ZnSe (zinc selenide) (Amm2) by r²SCAN+rVV10 → volume 23 A^3/atom; vs observed: ZnSe (F-43m): volume = 22.76 Å³/atom (diffraction)
LaRu3B2 (lanthanum ruthenium boride) (P6/mmm) by r²SCAN → bulk elastic modulus 222 GPa
DyCuSi (dysprosium copper silicide) (P6_3/mmc), (10-13) face by r²SCAN → E_surf 1.5 J/m²
Na3P (sodium phosphide) (P2_13), temperature: 600, bands: hse06, doping: 21 by Boltzmann transport with scattering in proportion to the density of states (r²SCAN's bands fitted to HSE06's, with spin-orbit coupling) → S (p-type, 10²¹ cm⁻³, 600 K, 1/τ ∝ DOS) 150 μV K⁻¹
TlNbO3 (Fd-3m) by r²SCANh → ΔHf -2.3 eV/atom
RuSb2Te (P2_1/c) by r²SCAN → magnetic moment 0.0 Bohr magnetons per atom
rhombohedral Bi2Te3 (R-3m) by rev-vdW-DF2 → magnetic moment 0.0 Bohr magnetons per atom
(110) intermetallic Sm2RhAg surface (Fm-3m) by r²SCAN → E_vac − EF 3.1 eV
CoGaAl (Pnma) by r²SCAN, for the best-conducting or the mean polarisation (remark: above a zero of ε1 at 2.16 eV that is too damped to count) → energy of the first plasmon for the polarisation of highest conductivity or averaged over polarisations 16.98 eV
Cu10Mg5Hf3Ti2O20 (C2/m) by HSE → volume 12 A^3/atom
Ir2Si3S3 (R-3), temperature: 900, bands: hse06, carriers: holes, doping: 19 by AMSET without the carriers' screening of phonons (r²SCAN's bands fitted to HSE06's, with spin-orbit coupling) → hole mobility at 900 K (AMSET) 56 cm²/(V s), μh (AMSET, 900 K, second-best axis) 53 cm²/(V s), relative contribution of polar optical phonons to hole scattering in the pure crystal at 900 K 98 %, intrinsic hole–polar-phonon scattering rate at 900 K 76.9 per ps, hole mobility at p = 10¹⁹ cm⁻³ and 900 K (AMSET) 47 cm²/(V s), AMSET-predicted p-type electrical conductivity at a carrier density of 10¹⁹ cm⁻³ and T = 900 K 76 S/cm
CdZnInOF5 (Pna2_1) by G₀W₀@r²SCAN → G0W0 onset of fast impact ionisation for electrons 13.9 eV, calculated G0W0 band gap used for the impact ionization rates 4.82 eV, G0W0 onset of fast hole-initiated impact ionisation 11.9 eV, one-shot GW lifetime of electrons 15 eV above the bottom of the conduction band 6.28 fs
Hf2O(SO4)3 (R-3c) by r²SCAN → ΔHf -2.2 eV/atom
Ni2Be2Si (nickel beryllium silicide) (P3m1) by r²SCAN → volume 11 A^3/atom
Fe3O2F4 (P4_2/mnm) by r²SCAN+U → crystallographic density Dx 4.51 g/cm³, E_hull (compound itself excluded from the hull) 29 meV per atom
MgS2 (magnesium sulfide) (Pa-3) by r²SCAN → crystallographic density Dx 2.58 g/cm³, E_hull (compound itself excluded from the hull) 5 meV per atom, atomization energy per atom 3.65 eV/atom
CsAgCuNbTe4 (Ama2) by r²SCAN+rVV10 → volume 34 A^3/atom
Ti2Ta3C4O (R-3m) by r²SCAN → ΔHf -1.2 eV/atom
(11-20) AlTi3Si3O12N surface (R3) by r²SCAN → E_surf 1.3 J/m²
HfZrRu2Te2 (hafnium zirconium ruthenium telluride) (P-4m2) by r²SCAN → magnetic moment 0.0 Bohr magnetons per atom
Ag2Ni4MnFePd2(PO4)6 (C2) by r²SCAN+U → volume 11 A^3/atom
Nb2V3Si (niobium vanadium silicide) (P6_3/mmc) by r²SCAN → bulk elastic modulus 198 GPa
orange HgI2 (P4_2/nmc) by r²SCAN+rVV10 → crystallographic density Dx 6.25 g/cm³, E_hull (compound itself excluded from the hull) 5 meV per atom, atomization energy per atom 1.54 eV/atom; vs observed: HgI2 (α, tetragonal, P42/nmc): density = 6.4 g/cm³
AlSiP (P3m1) by r²SCAN+rVV10 → effective hole mass mh* along the direction of largest mass 3.90 m_0, vertical energy spacing from the valence band edge to the next band below 0.00 eV, minimum splitting between the top two valence bands near the VBM 0.00 eV, magnitude of the exchange splitting of the valence band edge 0.00 eV
Bi2Ti2O7 (bismuth titanium oxide) (P4_12_12), (100) face by r²SCAN → ionization potential (IP) 6.2 eV
intermetallic Mg2Ga (Pnnm) by r²SCAN, from the optical spectrum → intraband plasma frequency 7.20 eV
Ag2PdO3 (silver palladium oxide) (C2/m) by r²SCAN → largest eigenvalue of κ_lat (r2SCAN, phonon BTE, T = 300 K) 6.25 W/(m·K)
Mg4HfN4 (I-4) by r²SCAN → bulk elastic modulus 87 GPa
ZnGa2GeN4 (I-42m), temperature: 300 by Boltzmann equation in PET-MAD, on a structure that the potential relaxed and DFT didn't → isotropic average of the lattice thermal conductivity κl at 300 K from MLP-based BTE calculations 90.53 W/(m·K), largest eigenvalue of the κl tensor at 300 K (MLIP + BTE) 91.82 W/(m·K), lattice thermal conductivity along the least conductive direction at 300 K (BTE, machine-learned potential) 89.89 W/(m·K), lattice thermal conductivity anisotropy ratio κ_max/κ_min at 300 K (BTE, machine-learned potential) 1.02, mean lattice contribution to the thermal conductivity at 300 K with all elements monoisotopic (Boltzmann equation, machine-learnt potential) 101.35 W/(m·K), mean relative phonon linewidth at 300 K (BTE, machine-learning potential) 0.39 %
Ti2N2F (C2/c) by r²SCAN+DMFT at 600 K with no U on the anions, paramagnetic, from the conductivity under 0.5 eV → DMFT plasma energy from the partial conductivity sum rule with a cutoff of 0.5 eV 2.26 eV
(0001) intermetallic Ca2Rh3In surface (R-3m) by r²SCAN → E_vac − EF 3.0 eV
TlNbSe3 (thallium niobium selenide) (P2_1/c), (010) face, a different cut by r²SCAN+rVV10 → E_surf 0.4 J/m²